First-principles data

Crystal	Space group	System	Theory	Remark	Result	observed
wurtzite copper(I) chloride	P6_3mc, hexagonal	-	r²SCANh	-	calculated direct band gap 1.866 eV	CuCl (F-43m): band gap = 3.4 eV (direct)
Rb3PdCoO4	Cmcm, orthorhombic	-	PBE+U	-	volume per atom 19.4 Å³ per atom	-
D023 zirconium trialuminide	I4/mmm, tetragonal	-	PBEsol	-	ρ_calc 4.199 g/cm³; average nearest-neighbor distance ⟨d_NN⟩ 2.817 angstrom; cell parameter a 3.983 angstrom; lattice constant c 17.17 angstrom; mean distance d_avg of the 12 nearest atoms from the Zr site 2.892 angstrom	density = 4.1 g/cm³ (tetragonal), a = 4.014, c = 17.315 Å (powder X-ray diffraction)
In5Al2N7	C2, monoclinic	biaxially strained by +0.8% in the (001) plane	rev-vdW-DF2	-	electron band mass 0.08 m_e	-
V2SeS	P-6m2	-	PBE	-	near-Fermi-level density of states (DOS, window half-width ≈ 0.2 eV) 0.861 states/eV per atom; average Fermi velocity 3.060 10⁵ m/s	-
CeAl4	I4/mmm, tetragonal	-	PBEsol	without LO-TO splitting	highest Γ-point phonon frequency 404 cm^-1	-
Ba3Ti2SnO9	Cmmm, orthorhombic	-2.4% [100] uniaxial strain	r²SCAN+D3(BJ)-ATM	-	total energy per atom referenced to zero strain 7.103 meV per atom; longitudinal stress in uniaxial tension (+) or compression (−) -7.311 GPa	-
MoReP2Cl2	Cm, monoclinic	biaxially strained by -1.5% in the (100) plane	PBE+D3(BJ)	-	volume per atom 17.1 Å³ per atom	-
ordered LiIn0.75Ga0.25Se2	R3m, rhombohedral	biaxially strained by +1% in the (0001) plane	PBE	doubtful: the gap is so narrow that the bands may be crossed or inverted	calculated E_g 0.07 eV	-
rutile cobalt fluoride	-	-	PBEsol	not the ground state	largest on-site spin moment 2.632 μB	ordered moment = 2.57 μB (for Co, at a low temperature)
beta-AgMgSb	-	-	LDA	-	near-Fermi-level density of states (DOS, window half-width ≈ 0.2 eV) 0.329 states/eV per atom; shear modulus (VRH average) 15.88 GPa; aggregate Young's modulus Y (VRH) 44.10 GPa; second-order elastic constant C11 96.03 GPa; second-order elastic constant C12 37.27 GPa; second-order elastic constant C13 54.94 GPa	AgMgSb (I-4c2): Young's modulus = 55 GPa (polycrystal, nanostructure, indentation)
LiScNi2O4	P4/nmm, tetragonal	-	r²SCAN	-	largest on-site spin moment 0.030 μB	-
rubidium sulfide	Fm-3m, cubic	in the unit cell of K2S	PBE	-	lowest zone-centre optic mode frequency (negative when imaginary) 96.22 cm^-1; ⟨ε_∞⟩ 3.270	-
lanthanum copper oxyselenide	P4/nmm, tetragonal	biaxially strained by +1% in the (001) plane	PBE	-	total energy per atom referenced to zero strain 1.512 meV per atom; mean in-plane normal stress in the tension-positive convention 1.352 GPa	-
TiTaGe2	P4/mmm, tetragonal	-	PBE	-	near-Fermi-level density of states (DOS, window half-width ≈ 0.2 eV) 0.733 states/eV per atom; average Fermi velocity 3.804 10⁵ m/s	-
NiAsO3	R3c, rhombohedral	-	PBEsol	not the ground state	volume per atom 10.3 Å³ per atom	-
NiAs-type chromium monotelluride	-	+2% [11-20] uniaxial strain	SCAN	-	near-Fermi-level density of states (DOS, window half-width ≈ 0.2 eV) 0.343 states/eV per atom; average Fermi velocity 4.580 10⁵ m/s; spin polarization near the Fermi level 99.99 %; largest on-site spin moment 3.992 μB	unstrained CrTe (NiAs type, P63/mmc): ordered moment = 2.45 μB (for Cr)
HgTlTe	Pnma	-	HSE06	-	calculated E_g 0.00 eV	-
cinnabar cadmium telluride	P3_221, trigonal	in the unit cell of HgTe	PBEsol	-	average nearest-neighbor distance ⟨d_NN⟩ 2.800 angstrom; mean distance d_avg of the 4 nearest atoms from the Cd site 2.832 angstrom	-
MgZn2O3	P3m1	+3% biaxial strain in the (0001) plane	PBE	-	cell parameter a 3.394 angstrom; lattice constant c 15.21 angstrom; ρ_calc 4.444 g/cm³; average nearest-neighbor distance ⟨d_NN⟩ 2.021 angstrom; min. Mg–1NN distance 2.015 angstrom; distance from Mg to its farthest first-shell neighbor 2.016 angstrom	-
AuBr	P42/ncm	-	PET-MAD-S 1.6+D3(BJ) (machine-learned potential)	-	bulk modulus K 21 GPa	-
CaPd2As2	I4/mmm, tetragonal	-	PBEsol	-	lowest zone-centre optic mode frequency (negative when imaginary) 43.32 cm^-1	-
Ta4WN5	P-6m2	-	r²SCAN	-	volume per atom 10.7 Å³ per atom	-
Cr6GaPb	Pm-3, cubic	-	PET-OMat-S (machine-learned potential)	-	shear modulus (VRH average) 66.95 GPa; aggregate Young's modulus Y (VRH) 176.2 GPa; second-order elastic constant C11 275.3 GPa; second-order elastic constant C12 101.3 GPa; second-order elastic constant C44 56.13 GPa; Poisson's ratio (Hill) 0.316	-